{"compound": "6H-CSi", "space_group": "P63mc, No. 186", "measured": "CSi (3C, F-43m): smallest direct gap = 6.0 eV (298 K)", "method": "PBE0@PBE", "computed smallest direct gap [eV]": 4.795}
{"compound": "diamond (C)", "measured": "smallest direct gap = 7.2 eV (diamond, 298 K)", "method": "DFT (PBE)", "computed smallest direct gap [eV]": 5.605}
{"compound": "tetragonal ordered In0.25Ga0.25Al0.5P", "space_group": "P-42m, No. 111", "method": "DFT-LDA", "computed smallest direct gap [eV]": 1.499}
{"compound": "α-CuGaO2", "system": "+2.4% biaxial strain in the (0001) plane", "measured": "unstrained CuGaO2 (Pna21): band gap = 1.47 eV (powder, diffuse reflectance absorption edge)", "method": "DFT (PBEsol)", "computed smallest direct gap [eV]": 1.519}